First-principles data

compound, space group, case, method, remark, result, measured
Cu2BeSiS4, I-4, "(110) surface, against: water", "band alignment (HSE06, as a correction to r2SCAN+rVV10)", a learned potential puts a cut that couldn't be used 0.14 J/m² lower, HER driving force of conduction-band electrons at pH 7 from HSE06 0.92 eV; VBM offset below the O₂/H₂O redox level at pH 7 (HSE06) 0.84 eV; HSE06 minimum band-edge margin for overall water splitting at neutral pH 0.84 eV, -
CdInGaS4, I-4, -, r2SCAN+rVV10, -, volume 24.3 Å3/atom, CdInGaS4 (P3m1): volume 24.13 Å³/atom (diffraction)